DFT results

We ran PBEsol on Cs2GeBr4 (#139) and found that its elastic constant C33 is 33.27 GPa, its elastic constant C44 is 3.70 GPa, its Hill-averaged Poisson ratio is 0.312, its longitudinal sound velocity vl (polycrystalline) is 2.614 km/s, its speed of sound (shear waves, polycrystal) is 1.366 km/s and its Debye temperature ΘD from the average sound velocity is 135.4 K.

When LaPd3Ge (#74) is calculated with r2SCAN, the theoretical density is 8.784 g cm⁻³, the avg. NN distance rNN is 2.624 Å, the lattice constant a is 5.482 Å, the b is 8.768 Å, the unit-cell parameter c is 8.351 Å and the ⟨d⟩ from the La site to its 15 NNs is 3.342 Å.

When Sc2SbSe (#166) ((11-20)-plane biaxial strain: -2.4%) is calculated with r2SCAN, the density of states within about 0.2 eV of the Fermi energy is 0.467 states/eV per atom, the average Fermi velocity is 5.087 10⁵ m/s, the E(ε) − E(0) is 13.04 meV atom⁻¹ and the mean in-plane stress σ∥ (positive = tensile) is -3.965 GPa.

When MnPd8 (#139) (AFM stacking of FM (101) layers) is calculated with r2SCAN, the density of states within about 0.4 eV of the Fermi energy is 1.167 states/eV per atom and the highest spin moment of any atom is 4.287 μ_B.

We ran PBEsol on Ba4PtOI2 (#10) and found that its density of states within about 0.2 eV of the Fermi energy is 0.493 states/eV per atom.

When WAs (#62) is calculated with TPSS, the density of states within about 0.2 eV of the Fermi energy is 0.457 states/eV per atom.

When alpha-tungsten monoboride (#141) (+1.5% [100] uniaxial strain) is calculated with r2SCAN+rVV10, the average volume per atom is 10.4 Å³/atom. In the lab, unstrained WB (I41/amd) shows a volume of 10.27 Å³/atom (diffraction).

When MnFe5CoNi (#71) is calculated with LDA, the net spin moment is 1.95 μB per atom.

When CrNi3 (Pmmm) (+0.5% biaxial strain in the (001) plane) is calculated with optB86b-vdW, the net spin moment is 0.01 μB per atom.

When Ti2NbCu6 (#191) is calculated with SCAN+rVV10, the average volume per atom is 12.9 Å³/atom.

When lead monoxide (#225) is calculated with PBEsol, the average volume per atom is 17.4 Å³/atom. Experiment gives PbO (P4/nmm) a volume of 19.65 Å³/atom (30 K, diffraction).

When zinc titanium nitride (#156) is calculated with TASK, the harmonic mean of the directional hole effective masses is 0.420 m₀.

When Sc2HfO (#194) is calculated with r2SCAN, the average volume per atom is 17.2 Å³/atom.

We ran r2SCAN+D3(BJ) on C40H42 (#2) and found that its harmonic mean of the directional hole effective masses is 3.780 m₀.

When MgVRh4Ga2 (#123) is calculated with MACE-MPA-0 (machine-learned potential), the average volume per atom is 14.1 Å³/atom.

When CrIr3 (P63/mmc) (+0.75% uniaxial strain along [0001]) is calculated with MVS, the density of states within about 0.2 eV of the Fermi energy is 0.769 states/eV per atom, the spin polarization P close to the Fermi level is 25.65 % and the highest spin moment of any atom is 2.305 μ_B.

When Ag3CuBr8 (R-3m) (at 4 GPa) is calculated with HSE06, the calculated bandgap energy is 0.00 eV.

We ran LDA on Nb2W3 (#166) and found that its calculated bandgap energy is 0.00 eV.

When Co3Ag3Sn2 (P-4m2) is calculated with HSE06, the calculated bandgap energy is 0.00 eV.

We ran r2SCAN on Ir3Ru2 (#139) and found that its theoretical density is 18.49 g cm⁻³, its avg. NN distance rNN is 2.682 Å, its lattice constant a is 2.702 Å, its unit-cell parameter c is 19.16 Å and its ⟨d⟩ from the Ru site to its 12 NNs is 2.696 Å.

We ran HSE06 on Ba2AlGaSn2H2 (#156) (+0.75% [0001] uniaxial strain) and found that its calculated bandgap energy is 0.99 eV.

We ran LDA on KLi2IrH6 (#164) and found that its wavenumber of the lowest-lying optical phonon at the Brillouin zone centre (negative if imaginary) is -329.5 cm^-1.

We ran WC on HfFe4Pt (#216) (tetrahedral spin order) and found that its calculated bandgap energy is 0.00 eV.

We ran SevenNet-0 (machine-learned potential) on Cu2CdHfSe4 (#40) and found that its Hill shear modulus is 11.53 GPa, its Young's modulus (Voigt–Reuss–Hill average) is 31.48 GPa, its highest Γ-point phonon frequency of the simulation cell is 228.0 cm^-1, its total energy with respect to the I-42m-ordered phase is 15.04 meV atom⁻¹, its Hill-averaged Poisson ratio is 0.365 and its longitudinal sound velocity vl (polycrystalline) is 2.982 km/s.

When SmTi2AlN (P4/mmm) is calculated with PBEsol, the average volume per atom is 16.4 Å³/atom.

We ran SevenNet-0 (machine-learned potential) on pyrochlore Y2V2O7 ((111)-plane biaxial strain: +0.75%) and found that its E(ε) − E(0) is 0.873 meV atom⁻¹ and its mean in-plane stress σ∥ (positive = tensile) is 1.538 GPa.

We ran r2SCAN on Hg6ZnCd5Se4Te8 (Fmm2) (+3.6% shear strain between [100] and [010]) and found that its E(ε) − E(0) is 1.216 meV atom⁻¹ and its shear stress τ is 0.332 GPa.

We ran TASK on B19 TiAu (-1.5% [010] uniaxial strain) and found that its net spin moment is 0.76 μB per atom.

When FeCoPd4Ni5 (#8) ((001)-plane biaxial strain: -1.5%) is calculated with HSE06, the calculated bandgap energy is 0.00 eV.

We ran rev-vdW-DF2 on HfPt2Se5Te (#156) (+1.5% biaxial (0001) strain at constant perpendicular cell length) and found that its density of states within about 0.2 eV of the Fermi energy is 0.142 states/eV per atom.

We ran HSE06 on CuTePSe (#160) and found that its average volume per atom is 24.3 Å³/atom.

We ran r2SCAN+D3(BJ) on C10H4Br2N4S4 (#14) and found that its conduction-band effective mass is 1.70 m₀.